| Crystal | Space group | Case | Functional | Result | experiment |
|---|---|---|---|---|---|
| trigonal AlGaSb₂ | #156 | uniaxial [1-100] strain of +1.5%, laterally clamped | LAK | theoretical smallest direct gap 0.664 eV | - |
| Co4FePt3 | I4/mmm | - | PBEsol | density 14.57 g/cm³; mean distance to the nearest neighbour 2.595 Å; lattice constant a 5.251 Å; lattice constant c 7.251 Å; mean distance from the Co site to its 12 nearest neighbours 2.605 Å | - |
| monoclinic B₂AlN₃ | #8 | - | PBEsol | density 3.399 g/cm³; mean distance to the nearest neighbour 1.610 Å; lattice constant a 10.16 Å; lattice constant b 2.733 Å; lattice constant c 6.629 Å; β of the conventional cell 105.7 ° | - |
| monoclinic CoMn₂Sb₂O₈ | #14 | - | r²SCAN | largest spin moment on one atom 4.480 μB | - |
| rhombohedral Ni₂Co₃Si₁₀ | #166 | - | MACE-MPA-0 (machine-learned potential) | volume 13 Å³ per atom | - |
| trigonal PtK₂C₂ | #164 | -1% isotropic strain within the (0001) plane | PBE | electron effective mass 0.27 electron masses | - |
| cubic perovskite barium bismuthate | - | - | RPBE | volume 18 Å³ per atom | BaBiO3 (C2/m): volume 16.51 Å³/atom (diffraction) |
| monoclinic NiMnP₂S₆ | #5 | -3.6% isotropic strain within the (001) plane | TASK | largest spin moment on one atom 4.332 μB | - |
| monoclinic Ni₂PtPdO₄ | #12 | - | PBE | density of states within about 0.2 eV of the Fermi level 0.667 states/eV per atom | - |
| geikielite (MgTiO3) | R-3 | - | LDA | theoretical smallest direct gap 3.587 eV | band gap 3.7 eV (298 K) |
| rhombohedral CdMg₄Se₅ | #160 | - | PBE | theoretical smallest direct gap 1.633 eV | - |
| tetragonal AuInAg₆ | #123 | - | PET-OMAD-S (machine-learned potential) | elastic constant C44 45.28 GPa; Poisson's ratio (Hill average) 0.358; longitudinal speed of sound in a polycrystal 3.704 km/s; transverse speed of sound in a polycrystal 1.741 km/s; elastic Debye temperature 226.1 K | - |